Simulation summary

r2SCANh run on LuNiSi3 (Cmmm, no. 65) finished: formation enthalpy = -0.69 eV atom⁻¹
vdW-DF3-opt2 run on Ba2GdInSe5 (Cmc2_1, no. 36) finished: a-axis length = 4.290 Å, lattice parameter b = 18.762 Å, c lattice constant = 13.241 Å; vs experimental value: a = 4.269, b = 18.79, c = 13.269 Å (153 K, diffraction, on the paper's own axes)
HSE06+D3 run on geikielite (MgTiO3) (R-3, no. 148) finished: second-order elastic constant C33 = 299 GPa, second-order elastic constant C44 = 93.1 GPa, second-order elastic constant C66 = 105 GPa
HSE06+D3 run on YbCl2 (Pbca) finished: calculated minimum direct band gap = 3.55 eV
HSEsol run on BaHo2CuO5 (Pnma, no. 62) (remark: 4f levels left out) finished: calculated minimum direct band gap = 3.69 eV
HSEsol run on CsCu2I3 (Cmcm, no. 63) finished: calculated band gap E_g = 3.18 eV
HSE06 with spin-orbit coupling run on orthorhombic I (Cmce), on the r2SCAN+rVV10 structure finished: calculated minimum direct band gap = 1.81 eV; vs experimental value: band gap = 1.3 eV
BEEF-vdW run on YNiSi3 (Cmmm, no. 65) finished: a-axis length = 3.937 Å, lattice parameter b = 21.056 Å, c lattice constant = 3.955 Å; vs experimental value: a = 3.93, b = 21.021, c = 3.96 Å (single crystal, single-crystal X-ray diffraction, on the paper's own axes)